compound; symmetry; theory; remark; result; experiment
orthorhombic MnO5Se2; Fdd2; r2SCAN+U; -; volume 15.9 Å³/atom; MnO5Se2 (Pbcn): volume 14.21 Å³/atom (diffraction)
cubic La4Pt3; I-43d; DFT (PBE); -; "density 9.80 g/cm³; energy above competing phases 7 meV/atom; cohesive energy 5.81 eV/atom; states at Fermi level 1.13 per eV per atom"; -
cubic InRuSc2; Fm-3m; DFT (PBE); -; "density 6.58 g/cm³; energy above competing phases 140 meV/atom; cohesive energy 4.76 eV/atom; states at Fermi level 0.57 per eV per atom"; -
rhombohedral Ba3Cs2I8; R-3m; DFT (PBE); -; "density 3.14 g/cm³; energy above competing phases 48 meV/atom; cohesive energy 3.06 eV/atom"; -
cubic Ba2MoO6Ta; Fm-3m; r2SCAN+U; -; net moment 0.00 μB/atom; -
YC; Fm-3m; r2SCAN meta-GGA; -; "density 5.09 g/cm³; energy above competing phases 379 meV/atom; cohesive energy 5.95 eV/atom; states at Fermi level 0.79 per eV per atom"; -
orthorhombic FeNaO5W; P2_12_12_1; r2SCAN+rVV10; -; "largest atomic moment 3.49 μB; magnetisation 0.00 T; lead of parallel spins over the best other order -308.3 meV per magnetic atom"; -
orthorhombic CrGe2O6; Cmmm; r2SCAN+U; the magnetic order is undecided; net moment 0.22 μB/atom; -
tetragonal Al2Mn2Th; I4/mmm; r2SCAN meta-GGA; -; "largest atomic moment 3.72 μB; magnetisation 0.00 T; size of the spin polarisation at Fermi level 0.0 %; lead of parallel spins over the best other order -182 meV per magnetic atom"; -
orthorhombic BaHf2O6Sr; Cmcm; HSE06 hybrid DFT; -; theoretical band gap 5.42 eV; -
orthorhombic F6HfK2; Cmcm; r2SCAN+rVV10; -; energy of formation -3.76 eV/atom; -
PdClF; P21/c; r2SCAN meta-GGA; -; volume 19.0 Å³/atom; -